First-principles data

PBE gives MnP-type PtGe (uniaxial strain ε = +1% along [010]) a lattice constant a of 5.810 angstrom, a lattice constant b of 3.781 angstrom, a c-axis length of 6.162 angstrom, a mass density of 13.14 g cm⁻³, a mean nearest-neighbour distance of 2.511 angstrom and a shortest Pt–neighbor distance in the first coordination shell of 2.511 angstrom. In the lab, PtGe (Pnma) shows a = 5.75, b = 3.72, c = 6.11 Å (powder, X-ray diffraction, on the paper's own axes).

PBE gives beta-Mn2V2O7 (C2/m) a max. atomic spin moment ms of 4.234 Bohr magnetons. As measured, Mn2V2O7 (alpha, triclinic, P-1) has an ordered moment of 5.19 μB (single crystal, for Mn, 4 K, single-crystal neutron diffraction refinement).

PBE predicts that Cd6S3Se2Te (Cm) (remark: doubtful: it includes the strain energy of another functional's geometry) has an E_f of -0.59 eV per atom.

PBE predicts that Li3NbS4 (P-43m) has a bulk modulus B of 10 GPa.

MS2 gives MnPtAs (F-43m) (spins ferromagnetic) a V/N of 17.5 Å³/atom.

optB86b-vdW gives a two-dimensional crystal of InGaSe2 (+1.5% in-plane biaxial strain) (remark: doubtful) an ionization energy of 5.95 eV.

PBEsol gives Hg3SeTe2 (I-4m2) a mass density of 7.957 g cm⁻³, a mean nearest-neighbour distance of 2.747 angstrom, a lattice constant a of 4.530 angstrom, a c-axis length of 19.04 angstrom and a mean Hg-site bond distance (CN = 4) of 2.766 angstrom.

PET-OMAD-S (machine-learned potential) gives BiTe (Fm-3m) a V/N of 32.6 Å³/atom. Measurements on BiTe (Fm-3m) find a volume of 33.85 Å³/atom (diffraction).

SevenNet-0 (machine-learned potential) gives VZrCN (R3m) a Voigt–Reuss–Hill shear modulus of 60.57 GPa, an E_Hill of 167.6 GPa, a c11 of 324.3 GPa, a c12 of 212.1 GPa, a c13 of 180.8 GPa and a c33 of 354.4 GPa.

LDA gives PbSiGe2 (P3m1) a near-Fermi-level density of states (DOS, window half-width ≈ 0.2 eV) of 0.129 states/eV per atom.

PBE+U predicts that Ni2TlGaO5 (Cmcm) has a net magnetization of 0.00 μB/atom.

r2SCAN+rVV10 predicts that rock-salt YSe (Fm-3m) (-2% biaxial strain in the (001) plane) has a V/N of 22.8 Å³/atom. In experiments on unstrained YSe (Fm-3m), the volume is 23.76 Å³/atom (diffraction).

PET-OMat-S (machine-learned potential) gives HfWCN (R3m) a V/N of 11.2 Å³/atom.

MACE-MPA-0 (machine-learned potential) predicts that Mo3WS8 (Imm2) (remark: doubtful: it includes the strain energy of another functional's geometry) has an E_f of -0.85 eV per atom.

GW (G0W0 from PBEsol) predicts that CaMg2Bi2 (P-3m1) (+0.5% uniaxial strain along [1-100]) has a calculated bandgap of 1.00 eV.

MACE-MPA-0 (machine-learned potential) predicts that Y4P2Te3 (P-6m2) (remark: without LO-TO splitting) has a highest optical phonon frequency at Γ of 209 cm⁻¹.